Simulation summary

compound	space group	method	result	measured
chalcopyrite CuAlS2	I-42d	HSE06	calculated direct gap E_g^dir 3.14 eV	band gap = 3.5 eV (optical absorption and thermoreflectance)
BaLa₂ZnO₅	I4/mcm	HSE06	calculated direct gap E_g^dir 4.93 eV	-
CuTaS₃	Pnma	r²SCAN	calculated direct gap E_g^dir 0.63 eV	band gap = 1.24 eV (photoluminescence)
Li₂ZnGeS₄	Pc	r²SCAN	calculated direct gap E_g^dir 3.29 eV	band gap = 3.49 eV (β, monoclinic)
ZrNF	P4/nmm	HSE06+D3	calculated direct gap E_g^dir 0.13 eV; crystallographic density D_x 5.16 g/cm³; decomposition energy ΔE_d (compound minus competing phases) 348 meV per atom	-
MgIr₂Se₄	Fd3̄m	HSE06	calculated direct gap E_g^dir 1.91 eV	-
CuI	F4̄3m	HSE06	calculated direct gap E_g^dir 2.79 eV	CuI (sphalerite, F-43m): band gap = 2.95 eV (298 K, direct)
delafossite CuTaN₂	-	HSE06	calculated direct gap E_g^dir 1.75 eV	-
TlInBr4Cl2	C2	HSE06	calculated direct gap E_g^dir 2.82 eV	-
PbBiO₂Br	Cmcm	HSE06+D3	calculated direct gap E_g^dir 3.02 eV; crystallographic density D_x 8.90 g/cm³; decomposition energy ΔE_d (compound minus competing phases) -73 meV per atom	PbBiO2Br (I4/mmm): band gap = 2.47 eV
Hf6CBr12	R-3	HSE06	calculated direct gap E_g^dir 0.97 eV	-
PbMgGe₂Cl₁₄	P3̄1c	HSE06	calculated direct gap E_g^dir 2.94 eV	-